DFT results

Task: estimate the vdW-DF-C09 result for CaHgGe in Pnma (remark: doubtful: it includes the strain energy of another functional's geometry).
Answer: structural energy difference relative to the P63/mmc form -29.30 meV per atom

Q: What does optB88-vdW give for hexagonal Mg2Ni in P6222?
A: The calculated energy gap is 0.0 eV.

Task: estimate the DD-RSH-CAM result for Hf2TeSeH2Br2 in Pm.
Answer: calculated direct gap E_g,dir 2.637 eV and 50th-percentile optical transition energy 5.969 eV

Q: What does PBEsol+U give for MnO in No. 166?
A: The max. atomic spin moment m_s is 4.427 Bohr magnetons.
Measurements on it find an ordered moment of 4.7 μB (NaCl type, rhombohedrally distorted, for Mn).

Task: estimate the GGA-PBEsol result for Nb5Mn in No. 123 (-1% axial strain in the [100] direction).
Answer: DOS within ~0.2 eV of E_F 0.918 states/eV per atom, elastic strain energy 0.982 meV per atom and uniaxial stress (+ tensile, − compressive) -1.894 GPa

Task: estimate the HSE result for Zr4Rh4SbAs3 in No. 215 (uniaxial [001] strain of -2.25%, laterally clamped).
Answer: calculated energy gap 1.6 eV

Q: What does mBJ give for Lu2In2SeS5 in Cm?
A: The calculated energy gap is 1.6 eV.

Task: estimate the r²SCAN result for Fe3Ni in Immm (at 2 GPa).
Answer: cell volume per atom 11 Å^3/atom

Task: estimate the vdW-DF-C09 result for Ba2PbTiO6 in No. 225 (+3% biaxial strain parallel to (001), zero out-of-plane strain) (remark: doubtful).
Answer: electron effective mass 0.33 m_0

Task: estimate the SevenNet-0 (machine-learned potential) result for AgHF2 in No. 194.
Answer: C44 3.33 GPa, VRH Poisson's ratio 0.447, isotropic aggregate V_P 3.127 km/s, speed of sound (shear waves, polycrystal) 0.972 km/s and θ_D^el 135.2 K

Task: estimate the r²SCAN result for VCd3 in No. 221 (-1% axial strain in the [110] direction) (remark: not the ground state).
Answer: ρ_calc 8.184 g/cc, average nearest-neighbor distance 3.003 Å, minimum first-shell coordination distance d_min of V 3.003 Å, maximum distance from V to its first-shell neighbors 3.039 Å and average Poisson strain 0.363 %

Q: What does HSE give for Be2SnPbAs4 in No. 82?
A: The calculated direct gap E_g,dir is 0.810 eV.

Task: estimate the Stillinger-Weber (force field) result for ordered Cd0.5Zn0.5S in No. 115 ((110)-plane biaxial strain: -1.6%).
Answer: cell volume per atom 22 Å^3/atom

Task: estimate the DD-RSH-CAM+SOC result for Pb4SbBr5 in No. 12.
Answer: calculated energy gap 0.9 eV

Q: What does HISS give for NpSn3 in No. 221?
A: The net magnetization is 0.0 μB/atom.

Task: estimate the GGA-PBEsol result for CoNi4Cu3 in No. 35.
Answer: formation energy per atom 0.1 eV/atom

Q: What does r²SCAN-L give for Ti4MoRh3 in No. 123?
A: The cell volume per atom is 15 Å^3/atom.

Q: What does GGA-PBEsol give for NiMg3 in No. 221?
A: The ρ_calc is 3.167 g/cc, the average nearest-neighbor distance is 2.900 Å, the cell parameter a is 4.102 Å and the average distance from the Mg site to its 12 nearest neighbors is 2.900 Å.

Task: estimate the r²SCAN result for Au2CdGeS4 in No. 31 ((100)-plane biaxial strain: -0.8%).
Answer: elastic strain energy 0.575 meV per atom and mean in-plane stress σ_∥ (positive = tensile) -0.414 GPa

Task: estimate the GGA-PBEsol result for SrGeSb2O8 in C2/m.
Answer: shear modulus (VRH average) 30.11 GPa, VRH Young's modulus 75.50 GPa, VRH Poisson's ratio 0.254, isotropic aggregate V_P 4.200 km/s and speed of sound (shear waves, polycrystal) 2.413 km/s

Q: What does optPBE-vdW give for C28H18N2O2 in No. 14 (under 6 GPa) (remark: doubtful: the gap is so narrow that the bands may be crossed or inverted)?
A: The calculated direct gap E_g,dir is 0.026 eV.
As measured, C28H18N2O2 (P21/c) has an optical gap of 1.7 eV (film, UV-vis absorption edge).

Q: What does r²SCAN give for GaBAl3O8 in No. 8?
A: The ρ_calc is 3.873 g/cc, the average nearest-neighbor distance is 1.694 Å, the cell parameter a is 9.911 Å, the b-axis length is 5.549 Å, the unit-cell parameter c is 4.785 Å and the interaxial angle β in the conventional cell is 109.4 °.

Q: What does r²SCAN+rVV10 give for Ir5Ni in No. 123 (lattice fixed to that of Ir5Pt)?
A: The DOS within ~0.2 eV of E_F is 1.105 states/eV per atom.

Q: What does MACE-MPA-0 (machine-learned potential) give for TaTiN in No. 129?
A: The formation energy per atom is -0.9 eV/atom.